compound; symmetry; system; theory; remark; highest Γ-point phonon frequency [cm^-1]; experiment
AgInTe2; I-42d; +2.25% uniaxial strain along [110]; AM05; without LO-TO splitting; 164; unstrained AgInTe2 (I-42d): highest zone-centre phonon = 168 cm⁻¹ (far-infrared reflectivity)
RhYSi; P4/nmm, No. 129; -; GGA-PBEsol; without LO-TO splitting; 347; -
Ni2W; Immm, No. 71; -; PET-OMat-S (machine-learned potential); without LO-TO splitting; 256; -
IrLa2Ca; R-3m, No. 166; -; HSE; without LO-TO splitting; 137; -
D0a Ni3Nb; -; biaxially strained by -0.8% in the (010) plane; PET-OMat-S (machine-learned potential); without LO-TO splitting; 269; -
CsPbGaCl6; P312; -; MACE-MPA-0+D3(BJ) (machine-learned potential); without LO-TO splitting; 274; -
HfGeS4; I41/a, No. 88; -; SevenNet-l3i5 (machine-learned potential); without LO-TO splitting; 361; -
TaPt5; C2/m; -1.5% biaxial strain in the (001) plane; r²SCAN; without LO-TO splitting; 185; -
ZnLi2SiS2Se2; C2, No. 5; -; r²SCAN; without LO-TO splitting; 512; -
ramsdellite TiO2; Pnma, No. 62; 5 GPa; HSE; without LO-TO splitting; 911; TiO2 (rutile, P42/mnm) at ambient pressure: highest zone-centre phonon = 24.78 THz (B2g mode, Raman scattering)
CaSnO2; Pmmn; -; GGA-PBEsol; without LO-TO splitting; 682; -
ordered In0.5Al0.5P0.25As0.75; P-4m2, No. 115; biaxially strained by +1% in the (110) plane; r²SCAN; without LO-TO splitting; 373; -
AlGa2N2As; P3m1, No. 156; -; MACE-MPA-0 (machine-learned potential); without LO-TO splitting; 560; -
alpha-IrV; -; uniaxial strain ε = +1.2% along [010]; r²SCAN; without LO-TO splitting; 349; -
Li2ThSr2Te5; C2/m, No. 12; -; GGA-PBEsol; without LO-TO splitting; 355; -
Ru2Co2PtNi; P4/mmm; -; PET-OMat-S (machine-learned potential); without LO-TO splitting; 229; -
shirokshinite (K0.5Na0.5MgSi2O5F); -; -; GGA-PBEsol; without LO-TO splitting; 1119; -
MgZnRb2F6; Fm-3m; -; r²SCAN; without LO-TO splitting; 482; -
IrMgNaH6; F-43m, No. 216; -; GGA-PBEsol; without LO-TO splitting; 2097; -
W2SiGe; Pmmm; -; HSE; without LO-TO splitting; 337; -
Nb3Ta3As3Sb2P; C2, No. 5; -; r²SCAN; without LO-TO splitting; 347; -
AlWTa; Fmm2, No. 42; -; MACE-MPA-0 (machine-learned potential); without LO-TO splitting; 261; -
PdTi5; P4/mmm, No. 123; -; GGA-PBEsol; without LO-TO splitting; 269; -
4H-Ge; -; biaxially strained by +1.2% in the (11-20) plane; Tersoff (force field); without LO-TO splitting; 327; Ge (Fd-3m): highest zone-centre phonon = 300 cm⁻¹ (at room temperature, by Raman spectroscopy, on intrinsic Ge)